First-principles data

| formula | symmetry | system | theory | computed bandgap energy [eV] | experimental value |
|---|---|---|---|---|---|
| (001) NiCoFe surface | Pnma | d_slab = 14.9 Å | hybrid DFT (HSE06) | 0.00 | - |
| (10-10) SnCdYb surface | P-62m | d_slab = 12.9 Å | hybrid DFT (HSE06) | 0.00 | bulk SnCdYb (P-62m): band gap = 0 eV (a metal, no gap) |
| (101) CoTa4P surface | P4/mcc | d_slab = 7.7 Å | BEEF-vdW | 0.00 | - |
| (100) PbCsCl2Br surface | P4/mbm | d_slab = 7.7 Å | N12-SX | 3.75 | bulk PbCsCl2Br (alloy, Pnma): band gap = 2.88 eV |
| NaCoCaBaN | Imma | - | hybrid DFT (HSE06) | 0.00 | - |
| NbPtSi | Pnma | (010) surface, 3.8 Å film | hybrid DFT (HSE06) | 0.00 | - |
| (100) AlLa2Si surface | P21/m | d_slab = 11.7 Å | hybrid DFT (HSE06) | 0.00 | - |
| BiLaO2Br2 | P4mm | - | GW (G₀W₀@r²SCAN) | 3.32 | - |